First-principles data

Within DFT-PBEsol, Sc₆GeSe₅(131) surface in C2/m is found to have a surface energy γ of 0.61 J/m².
Within r2SCAN+rVV10, cubic GeTe in Fm-3m is found to have an average volume per atom of 26.2 Å3/atom. In experiments on it, the volume is 26.81 Å³/atom (diffraction).
Within DFT-r2SCAN, BeZnSi₂P₄ in I4̄ is found to have an incompressibility of 97 GPa.
Within DFT-r2SCAN, monoclinic niobium ditelluride in C2/m is found to have a median-to-maximum ratio of the plasma frequencies along the three principal axes of 0.51, a solar-weighted absorptance of a planar surface of 54 %, a T_vis (daylight, 10 nm thick film) of 33 %, a plasmonic FOM (−Re ε/Im ε) at 633 nm of 0.00, a reflectivity at 633 nm of 43 % and a 633 nm reflectivity contrast between light polarizations of 13 points.
Mg₂Si₅N₈ in Cc was studied in DFT-HSE06, where its 300 K lattice thermal conductivity (LTC) along a from the Peierls–Boltzmann equation using HSE06 equals 11.53 W/m-K, its b-axis lattice thermal conductivity at 300 K (HSE06, phonon BTE) equals 7.84 W/m-K, its component of the lattice thermal conductivity tensor along c at 300 K (DFT-HSE06, BTE) equals 13.57 W/m-K, its phonon MFP at 50% of cumulative κL at 300 K from the HSE06 Boltzmann transport equation equals 210.2 nm, its κL,avg (300 K, isotopically pure, BTE, HSE06) equals 10.74 W/m-K and its proportion of heat-carrying phonon scattering due to 4-phonon interactions at 300 K (Peierls-Boltzmann equation, HSE06 hybrid functional) equals 8.0 %.
La₂Sc₂O₅ in Imma was studied in DFT-r2SCAN, where its theoretical density equals 5.68 g/cm^3, its energy relative to competing phases equals 88 meV atom⁻¹, its atomisation energy per atom equals 6.81 eV atom⁻¹ and its Fermi-level density of states equals 0.04 per eV per atom.
Within r2SCANh, Ag₂HgGeTeS₃ in Cm is found to have an average volume per atom of 24.9 Å3/atom.
K2LiCuF6 in Fm-3m was studied in Boltzmann equation in r2SCAN+U, where its proportion of κ_lat due to intermode phonon tunnelling at 300 K (Boltzmann transport, r²SCAN+U) equals 14.95 % and its mean phonon Γ/ω at 300 K (r2SCAN+U BTE) equals 5.22 %.
Ag₂CuAsSe₄ in I4̄ was studied in DFT-HSE06, where its calculated E_gap equals 0.62 eV.
B2 LuZn was studied in DFT-r2SCAN, where its incompressibility equals 75 GPa.
MgZnO₂ in P3m1 was studied in DD-RSH-CAM with spin-orbit coupling, where its calculated energy by which the lowest direct gap exceeds the band gap with the DD-RSH-CAM functional equals 0.00 eV.
NaGd4S5 in Immm was studied in DFT-r2SCAN, where its formation energy from the elements equals -2.21 eV atom⁻¹.
BaPb₃Te₄ in R3̄m was studied in r2SCAN+rVV10, without spin-orbit coupling, over all directions, where its electron effective mass m* equals 0.28 mₑ.
Within r2SCAN with independent particles and HSE06's gap, CaSn₂O₅ in Pbam is found to have a νd of 35.3, a variation of the optical absorption onset with polarisation of 0.11 eV, an electronic contribution to the relative permittivity at the independent-particle level of 3.49, a maximum theoretical power conversion efficiency (PCE) of a solar absorber layer 500 nm thick of 0.0 % and an optical absorption coefficient α at 589 nm of 0.00 per μm.
The (102) surface of MgCdSi2P4 in I-4 was studied in DFT-r2SCAN, where its surface energy γ equals 0.88 J/m².
Within Meep, on r2SCAN, CdBiAs in P1 is found to have a wire-grid polarizer extinction ratio at 193 nm of 8.9 dB and a WGP transmission T (λ = 193 nm) of 26 %.